GaC5NH5I3 (P-1): calculated and measured properties

Volume
- calculated, r2SCAN+rVV10: 18.38 Å³/atom
- measured: 18.78 Å³/atom (123 K, diffraction)